Benchmark for C7H6CuN5 (P21)

### Volume
| source | value | notes |
|---|---|---|
| r2SCAN+rVV10 | 10.14 Å³/atom | calculated |
| expt. | 10.72 Å³/atom | 296 K, diffraction |
| expt. | 10.66 Å³/atom | 298 K, diffraction |